Simulation summary

Calculations on ordered Cs0.5K0.5CrF4 (#129) with r2SCAN yield a largest single-site spin moment (m_max) of 2.850 μB. Calculations on ilmenite-type MgGeO3 with PBEsol yield a VRH shear modulus G of 98.73 GPa, a VRH Young's modulus of 249.5 GPa, an elastic stiffness constant C11 of 354.4 GPa, an elastic stiffness constant C12 of 137.2 GPa and an elastic stiffness constant C13 of 82.56 GPa. As measured, SiC (phase not stated) has a hole mass of 1 m_e (mean value). With LDA, we obtain for 2H-SiC (P63mc) a direction-averaged hole mass mh (harmonic mean) of 0.746 m_e. With PBE+D3(BJ), we obtain for ordered W0.5Mo0.5S2 (#164) a unit-cell parameter a of 3.152 angstrom, a length of lattice vector c of 24.23 angstrom, a D_calc of 6.500 g/cm^3, an average nearest-neighbour interatomic distance of 2.404 angstrom, a shortest W nearest-neighbour distance of 2.407 angstrom and a distance from tungsten to the furthest atom in its first coordination sphere of 2.407 angstrom. Calculations on NiSi2 (Fm-3m) (+1% biaxial strain in the (111) plane) with PW91 yield a D(E) averaged from about 0.2 eV below to about 0.2 eV above EF of 0.307 states/eV per atom and an average band velocity magnitude at EF of 6.805 10⁵ m/s. With PBEsol, we obtain for ordered K0.5Na0.5F (#166) (remark: without LO-TO splitting) a top zone-centre optical mode of 282 cm⁻¹. With PET-MAD-S 1.6 (machine-learned potential), we obtain for GaYN2 (P4/mmm) a bulk modulus of 178 GPa. Experimentally, GaN (P63mc) has a C33 of 398 GPa (wurtzite, single crystal, bulk), a C44 of 103 GPa (wurtzite), a Poisson's ratio of 0.23 (biaxial strain, survey of literature data, x-ray lattice strain), a Vickers hardness of 12 GPa (wurtzite, single crystal, 2 N load, average, as-grown, Vickers indentation), a longitudinal speed of sound of 7.799 km/s (single crystal, average of measured single-crystal elastic constants) and a transverse speed of sound of 4.44 km/s (from the single-crystal elastic constants). With LDA, we obtain for wurtzite GaN (P63mc) an elastic stiffness constant C33 of 411.3 GPa, an elastic stiffness constant C44 of 96.32 GPa, a Poisson's ratio (Voigt–Reuss–Hill average) of 0.265, an empirical Vickers hardness estimate of 17.10 GPa, a polycrystalline longitudinal sound velocity of 7.520 km/s and a transverse elastic wave velocity in the polycrystal of 4.251 km/s. Calculations on SbAlPAs (#156) with PBEsol yield a ΔHf of 0.02 eV/atom. With SevenNet-0 (machine-learned potential), we obtain for MnFeNi6 (#123) a lowest optical-branch frequency at the BZ center (negative for an imaginary mode) of 120.9 cm⁻¹. With LDA, we obtain for CdAgZn2 (Fm-3m) (on the lattice of MgAgZn2) a D(E) averaged from about 0.2 eV below to about 0.2 eV above EF of 0.179 states/eV per atom and an average band velocity magnitude at EF of 15.69 10⁵ m/s. Calculations on Fe3Co10Pd (#156) with r2SCAN yield a magnetic moment of 1.82 μB per atom. Calculations on ordered In0.5Ga0.5AlO3 (#164) with GW (G0W0@PBE) yield a calculated minimum direct band gap of 4.705 eV. Calculations on Ta2Nb3TiC6 (#6) with r2SCAN+rVV10 yield a calculated band gap of 0.00 eV. Calculations on ordered GaP0.5Sb0.5 (#160) with PBE yield a cell volume per atom of 25.3 Å3/atom. As measured, PdGe (Pnma) has a volume of 15.75 Å³/atom (diffraction). With r2SCAN, we obtain for MnP-type PdGe (#62) a cell volume per atom of 16.2 Å3/atom.